Computed values

r2SCAN+rVV10 predicts that HgCdGeTe4 (#82) has an E_form of -0.22 eV per atom.
r2SCAN+rVV10 predicts that YCuSb2 (#129) has an E_form of -0.71 eV per atom.
r2SCAN gives Ba3Hg2 (#127) an E_form of -0.45 eV per atom.
r2SCAN+U predicts that LiMnO2 (Pmmn) has an E_form of -2.17 eV per atom. Measurements on LiMnO2 (Pmmn) find a formation enthalpy of -839.4 kJ/mol (powder, 300 K).
PBE gives ordered KI0.5Cl1.5 (#166) an E_form of -1.40 eV per atom.
r2SCAN gives LaTiGe (P4/nmm) an E_form of -0.72 eV per atom.
r2SCAN predicts that RaBaPb2 (#38) has an E_form of -0.73 eV per atom.
r2SCAN gives MgHg2ZnS4 (#7) an E_form of -0.76 eV per atom.